Calculated properties

GLLB-SC gives Na2TiWO6 (R3) (-0.5% uniaxial strain along [11-20]) a theoretical band gap of 4.05 eV.
LDA predicts that trigonal GST147 (+3% biaxial strain in the (0001) plane, other dimensions held) (remark: doubtful: the gap is so narrow that the bands may be crossed or inverted) has a theoretical band gap of 0.10 eV. When GeSb4Te7 (amorphous) is measured, the optical gap is 0.5 eV (film, optical transmission).
GW (G₀W₀@PBEsol) predicts that MoS₂Se₂W (No. 156) has a theoretical band gap of 1.14 eV. As measured, MoS2Se2W (alloy, P63/mmc) has an optical gap of 1.74 eV (nanostructure, UV-Vis absorbance).
PBE+D3 predicts that ordered Mg₀.₂₅Zn₀.₇₅O (No. 26) (Pmc21 order with 33% unlike pairs) has a theoretical band gap of 1.23 eV. Measurements on Mg0.25Zn0.75O (alloy, P63mc) find a band gap of 3.83 eV (film, optical absorption).
HSE03 gives bismuthinite (bismuth trisulfide) (No. 62) a theoretical band gap of 1.83 eV. Experimentally, it has a band gap of 1.3 eV (298 K).
r²SCAN gives In3Ga2AlN6 (P3m1) a theoretical band gap of 0.42 eV.
PBE0 gives cubic boron monophosphide (-4.5% biaxial strain in the (111) plane, other dimensions held) a theoretical band gap of 2.19 eV. As measured, unstrained BP (F-43m) has a band gap of 2.1 eV (indirect).
HSE06 predicts that MoSSe (No. 186) has a theoretical band gap of 1.18 eV. Experiment gives MoSSe (Janus 1H monolayer, P3m1) an optical gap of 1.75 eV (monolayer, 77 K, photoluminescence).
LDA (VWN) predicts that LaN₂OTa (No. 69) has a theoretical band gap of 0.55 eV. Experimentally, LaN2OTa (perovskite) has an optical gap of 2.0 eV (powder, 298 K, diffuse reflectance onset).
PBE predicts that BaSrTi2O6 (Pm) (+0.75% uniaxial strain along [010]) (remark: doubtful: the cells may differ in a second way, such as a distortion that only some of them made, so their differences needn't come from the stated change) has a theoretical band gap of 1.81 eV. In experiments on Ba0.5Sr0.5TiO3 (alloy, Pm-3m), the optical gap is 3.05 eV (film, spin-coated at 5500 rpm on Si(100), annealed 850 C, reflectance Tauc plot).
HSE06@PBE gives Li2HfMoO6 (R3) a theoretical band gap of 4.31 eV.
PBEsol gives AlBi₂FeO₆ (No. 148) (-1% biaxial strain in the (0001) plane) a theoretical band gap of 0.72 eV.
r2SCAN0 predicts that ordered Sc₀.₇₅In₀.₂₅N (No. 221) has a theoretical band gap of 2.38 eV.
r²SCAN predicts that Al₂LaO₆Y (No. 121) has a theoretical band gap of 4.18 eV.
LDA predicts that a 2D form of SnO (stannous oxide) has a theoretical band gap of 2.96 eV.
LDA predicts that GaHO₂ (No. 58) has a theoretical band gap of 2.97 eV. When GaHO2 (Pnma) is measured, the band gap is 5.27 eV (film).
r²SCAN gives SrPbTi2O6 (Cmcm) a theoretical band gap of 1.85 eV. In the lab, Pb0.5Sr0.5TiO3 (alloy) shows an optical gap of 3.55 eV (film).
PBE+D3(BJ) predicts that ordered In₀.₅Ga₀.₅S (No. 187) (-1.5% uniaxial strain along [1-100]) has a theoretical band gap of 1.13 eV.
LDA gives AuCuNi₂Sn₂ (No. 164) (on the lattice of CuPd2AuSn2) a theoretical band gap of 0.00 eV.
HSE06@PBE gives ClCsIK (No. 123) a theoretical band gap of 4.94 eV.
LDA predicts that Cs2Cu2Cl3Br3 (Cm) (-0.8% uniaxial strain along [010]) has a theoretical band gap of 0.00 eV.
PBEsol predicts that Al₃N₄Y (No. 65) (+1.5% biaxial strain in the (001) plane) has a theoretical band gap of 1.68 eV.
optB86b-vdW predicts that In₃NSb₂ (No. 156) (on the lattice of In3NAs2) has a theoretical band gap of 0.00 eV.
HSE06@PBE predicts that InAl7N8 (P4/mmm) (+1% biaxial strain in the (001) plane) has a theoretical band gap of 3.69 eV.
PBE0@PBE predicts that ordered MoSe₀.₅Te₁.₅ (No. 187) (+1% biaxial strain in the (0001) plane) has a theoretical band gap of 1.35 eV.
LDA predicts that CoGe₂ (cobalt digermanide) (No. 64) (at 2 GPa) has a theoretical band gap of 0.00 eV. As measured, CoGe2 (phase not stated) at ambient pressure has a band gap of 0 eV (metallic, no gap).
MS2 gives HfGeN2 (C2/m) a theoretical band gap of 0.00 eV.
GW (G₀W₀@PBE) predicts that PbSnO₃ (lead metastannate) (No. 99) has a theoretical band gap of 2.49 eV. In the lab, PbSnO3 (Fd-3m) shows a band gap of 2.8 eV (powder, UV-vis diffuse reflectance).
PBE predicts that Cl₆Cs₂PbSn (No. 83) (-3% uniaxial strain along [110], other dimensions held) has a theoretical band gap of 1.58 eV.
PBE gives Fe5Co2 (Fmmm) (+2.4% biaxial strain in the (001) plane) a theoretical band gap of 0.00 eV.
r2SCAN+D3(BJ)-ATM gives ordered Sn₀.₈₇₅Si₀.₁₂₅ (No. 156) (+1.5% biaxial strain in the (10-10) plane, other dimensions held) a theoretical band gap of 0.00 eV.
GW (G₀W₀@PBE) gives ordered Sc₀.₅Ga₀.₅N (No. 166) (+1% biaxial strain in the (10-10) plane) a theoretical band gap of 2.58 eV.